- Sc2AlN3 (No. 12): DFT-HSE06 V/N 10 Å³ per atom
- 4H-SiC (P63mc), +1.5% shear strain between [0001] and [1-100]: Tersoff (force field) (remark: without LO-TO splitting) maximum zone-center phonon frequency (no LO-TO splitting) 981 cm-1 [expt.: unstrained SiC (3-layer polytype, F-43m): highest zone-centre phonon = 795 cm⁻¹ (Raman)]
- CaLaRhNi (Amm2): MACE-MPA-0 (machine-learned potential) formation energy from the elements -0.4 eV/atom
- K2AlO2F (P-3m1): DFT-HSE06 C33 233.5 GPa, C44 51.99 GPa, Voigt-Reuss-Hill Poisson ratio ν_VRH 0.278, longitudinal sound speed in the polycrystalline material 6.998 km/s, transverse sound velocity vt of the polycrystalline aggregate 3.880 km/s, Debye temperature derived from elastic moduli 550.9 K
- Mg2CaBN3 (No. 194), (0001) in-plane biaxial strain of -1.5%: DFT-PBEsol (remark: without LO-TO splitting) maximum zone-center phonon frequency (no LO-TO splitting) 1731 cm-1
- Co3NiSi8 (No. 221), (110) in-plane biaxial strain of +4.5%: DFT-HSE06 D(E) averaged from about 0.4 eV below to about 0.4 eV above EF 0.231 states/eV per atom, strain-induced change in total energy 38.05 meV atom⁻¹, mean in-plane normal stress in the tension-positive convention 10.29 GPa
- Sc3CuZn3Si2 (No. 189): DFT-PBEsol D(E) averaged from about 0.2 eV below to about 0.2 eV above EF 0.284 states/eV per atom, polycrystalline shear modulus in the Voigt-Reuss-Hill approximation 75.76 GPa, E_Hill 184.8 GPa, C11 191.8 GPa, C12 55.60 GPa, C13 75.99 GPa
- nickel phosphorus triselenide (No. 12): DFT-HSE06 (remark: not the ground state) total magnetic moment per atom 0.4 μ_B/atom
- SrCaLa2Au (P4/mmm), on the lattice of SrCaLa2Rh: DFT-r2SCAN calculated band-gap energy 0.0 eV
- InAl3N2As2 (No. 156): DFT-HSE06 formation energy from the elements -0.4 eV/atom
- InGa3Te2S2 (No. 156): DFT-r2SCAN calculated band-gap energy 0.3 eV
- Ca6SiGeO2 (Imm2): SCAN (remark: doubtful: the gap is so narrow that the bands may be inverted) electron effective mass 0.07 m0